DFT results

CuTaS3 (Pnma) (+1.5% biaxial strain in the (001) plane) was studied in DFT-HSE06, where its computed smallest valence-to-conduction band gap at the same k-point equals 1.170 eV. When CuTaS3 (Pnma) is measured, the optical gap is 1.0 eV (roughly, at an unstated temperature, by diffuse reflectance, on a powder).

Within DFT-PBEsol, ordered Sn0.5625Si0.4375 (Pm, monoclinic) is found to have a volume per atom of 27.7 Å^3/atom.

Within DFT-PBEsol, fcc Pd is found to have a D(E) averaged from about 0.2 eV below to about 0.2 eV above E_F of 2.120 states/eV per atom, an average Fermi velocity of 2.954 10⁵ m/s, a modulus of rigidity (Hill average) of 53.07 GPa, a Hill-averaged Young's modulus of 146.5 GPa, an elastic stiffness c11 of 245.0 GPa and an elastic stiffness c12 of 182.9 GPa. In experiments on it, the shear modulus is 43 GPa (polycrystal), the Young's modulus is 121 GPa, the C11 is 227.1 GPa (single crystal, 300 K) and the C12 is 177.1 GPa (single crystal, 293 K, ultrasonic).

TaGa (Cmmm, orthorhombic) was studied in DFT-PBE, where its D(E) averaged from about 0.4 eV below to about 0.4 eV above E_F equals 0.434 states/eV per atom.

Within rev-vdW-DF2, GeSi2C2Sn (P3m1, trigonal) is found to have a formation enthalpy of 0.07 eV atom⁻¹.

Within DFT-r2SCAN, YScTaNbO8 (P2) is found to have a formation enthalpy of -3.49 eV atom⁻¹.

Within DFT (LDA), Mo3VTe8 (P-6m2) (+3% biaxial strain in the (0001) plane, other dimensions held) is found to have a largest atomic spin magnetic moment of 0.950 μB.

Within rSCAN, cotunnite (PbCl2) (under biaxial strain of +2.4% in the (010) plane) (remark: doubtful: the k-points may have missed a band edge, or a crossing of bands) is found to have an electron band mass of 0.83 m_0.